First-principles data

| crystal | symmetry | case | method | remark | result | measured |
|---|---|---|---|---|---|---|
| monoclinic Y₂OS₂ | P2₁/c, No. 14 | - | G₀W₀@r2SCAN | - | theoretical E_g^G₀W₀ 4.09 eV | - |
| Ge2S | Cmcm | - | r2SCAN+D4 | - | B_0 34 GPa | - |
| trigonal SnAl₁₆Ba₇O₃₂ | P3, No. 143 | - | r2SCAN0 | - | enthalpy of formation -3.29 eV per atom | - |
| Er5Sc2Pd2Te2 | Imm2 | (013) surface | DFT-r2SCAN | - | specific surface energy 0.97 J/m^2 | - |
| monoclinic Ti₂Hf₂N₃ | C2/m, No. 12 | - | DFT-r2SCAN | - | enthalpy of formation -1.75 eV per atom | - |
| AlB2-type ScB2 | P6/mmm | (10-11) surface | DFT-r2SCAN | on (10−11), next to B and Sc | final-state energy for H₂ dissociation onto adjacent sites (r2SCAN) -0.98 eV | - |
| Hf4SiC2 | Cmcm | (130) surface | r2SCAN+rVV10 | - | work function Φ 4.00 eV | - |
| tetragonal Pd₅ScGe | P4/mmm, No. 123 | (112) surface plane | DFT-r2SCAN | on (112), with the saddle 0.72 eV below the gas | r2SCAN activation energy for H₂S dissociation from the gas phase 0.00 eV | - |
| Lu2MgTe4 | P2/m | (10-1) surface | r2SCAN+rVV10 | - | specific surface energy 0.50 J/m^2 | - |
| orthorhombic InMg₂AgS₄ | Pmn2₁, No. 31 | - | DD-r2SCANH with spin-orbit coupling | - | energy by which the lowest direct gap exceeds the band gap with the DD-r2SCANH functional 0.00 eV | - |
| orthorhombic Ti₃ON | Imm2, No. 44 | - | DFT (LDA) | - | mass per unit volume 5.38 g/cm^3; energy relative to the most stable decomposition products 32 meV atom⁻¹; DOS at E_F 0.67 per eV per atom | - |
| hexagonal SnPt₂Y | P6₃/mmc, No. 194 | - | DFT-r2SCAN | - | theoretical E_gap 0.00 eV | - |
| TlTeS | P1 | - | DFT-HSE06 | - | theoretical smallest valence-to-conduction band separation at the same k-point 1.29 eV | - |
| Ca3HgN | Pm-3m | - | DFT-PBEsol | - | magnetization M 0.00 μB per atom | - |
| orthorhombic AlTmO₃ | Pnma, No. 62 | - | DFT-r2SCAN | 4f levels left out | theoretical E_gap 6.80 eV | - |
| perovskite CrTlO₃ | - | - | r2SCAN+U | - | mass per unit volume 9.11 g/cm^3; energy relative to the most stable decomposition products 50 meV atom⁻¹ | - |
| monoclinic Ta₁₅Li₁₆SbO₄₈ | Cm, No. 8 | - | r2SCANh | - | theoretical E_g^SOC 3.98 eV; mass per unit volume 7.66 g/cm^3; energy relative to the most stable decomposition products 123 meV atom⁻¹ | - |
| trigonal Nb₆PbTe₈ | P3̄, No. 147 | - | r2SCAN+rVV10 | - | B_0 79 GPa | - |
| cubic ordered Mg₀.₇₅Zn₀.₂₅Te | P4̄3m, No. 215 | - | r2SCAN+rVV10 | - | mass per unit volume 4.20 g/cm^3; energy relative to the most stable decomposition products 15 meV atom⁻¹; cohesive energy per atom 3.02 eV per atom | - |
| rock-salt scandium antimonide | Fm3̄m, No. 225 | - | r2SCAN+rVV10 | - | volume 25.1 Å³ per atom | volume = 25.05 Å³/atom (diffraction) |
| monoclinic In₂Li₂SiS₆ | Cc, No. 9 | (111) surface plane | DFT-r2SCAN | - | specific surface energy 0.43 J/m^2 | - |
| tetragonal PtRh₃ | I4/mmm, No. 139 | - | DFT-r2SCAN | - | modulus of rigidity 143 GPa; Young's modulus E 366 GPa | - |
| pyrochlore scandium disilicate | - | Asᵢ | the study of a defect (r2SCAN, against HSE06's band edges) | - | ΔH_f of the defect at E_F = E_VBM + E_g/2 in its most favorable growth limit 8.68 eV; interstitial formation energy at mid-gap (elemental reference) 8.68 eV | - |
| orthorhombic Bi₂Ag₄O₅ | Pnna, No. 52 | - | r2SCAN+rVV10 | - | B_0 55 GPa | - |